DFT results

ordered Hf0.25Zr0.25Ti0.5N (space group No. 160), +3% equibiaxial strain in (0001) | DFT (PBE) | ε⊥ (normal to the (0001) plane): -2.186 %
CuAsF4 (space group No. 166) | DFT-LDA | computed E_gap: 0.6 eV
ordered Cd0.5Zn0.5Al2O4 (space group No. 216) | DFT-LDA | computed E_gap: 3.1 eV
trigonal GST225, -1% uniaxial deformation along [11-20] | rev-vdW-DF2 | average strain perpendicular to the loading direction: 0.302 %
AlCo2IrTi2 (space group No. 38), -0.75% equibiaxial strain in (100) | vdW-DF-cx | density of states N(E) averaged over approximately EF ± 0.2 eV: 0.766 states/eV per atom | strain energy Es: 1.128 meV atom⁻¹ | mean in-plane normal stress in the tension-positive convention: -1.774 GPa
NaBiS2 (sodium bismuth disulfide) (space group No. 166) | LDA (VWN) | computed Eg^dir: 1.492 eV; vs measured: NaBiS2 (alloy, Fm-3m): band gap = 1.4 eV (nanostructure, optical absorption)
YPd2B2C (space group I4/mmm) | DFT (PBE) | volume per atom: 13 Å^3/atom
B2 TiRu (space group Pm-3m), +2% uniaxial strain along [001] | DFT (PBE) | volume per atom: 15 Å^3/atom; vs measured: unstrained TiRu (Pm-3m): volume = 14.42 Å³/atom (diffraction)
Fe3Co2Pt (space group Cmmm) | MACE-MPA-0 (machine-learned potential) (remark: doubtful: it relaxed to a cell whose proportions differ from the given one's by over 8%) | Voigt–Reuss–Hill shear modulus: 58.02 GPa | modulus of elasticity (Hill average): 159.7 GPa | Poisson's ratio (Hill): 0.376 | polycrystalline P-wave velocity: 5.265 km s⁻¹ | speed of sound (shear waves, polycrystal): 2.347 km s⁻¹ | ΘD (elastic): 338.6 K
WMgSrBaO6 (space group No. 216) | DFT (PBE) | computed Eg^dir: 2.908 eV
Al2Sc3InN6 (space group No. 8) | DFT (PBEsol) | hole eff. mass (directional harmonic avg.): 0.486 mₑ
PdCo3 (space group No. 47) | r2SCAN meta-GGA (remark: doubtful: it includes the strain energy of another functional's geometry) | E_f: 0.0 eV per atom
SnNbSr2O6 (space group No. 87) | r2SCAN meta-GGA | volume per atom: 14 Å^3/atom
Mg2CdZn5O8 (space group Cm), -0.5% biaxial strain in the (001) plane | DFT-LDA | hole eff. mass (directional harmonic avg.): 0.776 mₑ | strain energy Es: 0.270 meV atom⁻¹ | mean in-plane normal stress in the tension-positive convention: -0.738 GPa
B2 NbRu (space group Pm-3m) | DFT (PBE) | density of states N(E) averaged over approximately EF ± 0.2 eV: 1.625 states/eV per atom | mean carrier speed at the Fermi energy: 3.035 10⁵ m/s
Co4GeSi3 (space group R3), +2.4% shear strain between [0001] and [11-20] | GFN1-xTB (tight binding) | strain energy Es: 1.719 meV atom⁻¹ | tangential stress: 1.958 GPa
RuSe2 (space group Pnnm), on the lattice of FeSe2 | PET-MAD-S 1.6 (machine-learned potential) | lowest zone-center optical phonon frequency (negative if imaginary): 145.5 cm⁻¹
Sn2AgAu (space group No. 156) | DFT (PBE) | mass density: 9.438 g/cm³ | avg. NN distance rNN: 2.852 Å | lattice parameter a: 4.416 Å | unit cell dimension c: 16.95 Å | ⟨d⟩ from the Ag site to its 8 NNs: 2.907 Å
TiCr3Si4 (space group No. 146) | DFT (PBEsol) | volume per atom: 13 Å^3/atom
NbN (niobium(III) nitride) (space group No. 109) | DFT (PBE) | lattice parameter a: 2.911 Å | unit cell dimension c: 10.33 Å | mass density: 8.113 g/cm³ | avg. NN distance rNN: 2.224 Å | minimum pair distance r_min around Nb sites: 2.224 Å; vs measured: NbN (B1 (NaCl), Fm-3m): density = 8.43 g/cm³
wurtzite AlN (space group P63mc), -2.25% uniaxial strain along [11-20], other dimensions held | DFT (PBE) | low-frequency dielectric constant: 8; vs measured: unstrained AlN (2H, P63mc): static permittivity = 8.5
V3Nb2ZrN6 (space group No. 156), +1% uniaxial deformation along [0001] | PET-OMAD-S (machine-learned potential) | strain energy Es: 1.454 meV atom⁻¹ | longitudinal stress in uniaxial tension (+) or compression (−): 4.891 GPa
La2ScAlO6 (space group R-3), -0.8% biaxial strain in the (0001) plane | BLYP (remark: doubtful) | electron band mass: 3.42 mₑ
NbWCN (space group Pmn21) | revPBE | density of states N(E) averaged over approximately EF ± 0.2 eV: 0.126 states/eV per atom